According to PBEsol ΔSCF, scaled to measurement, stillwellite-type LBGO in P3₁ has an estimated energy of the first Ce³⁺ 4f–5d absorption band of 4.28 eV.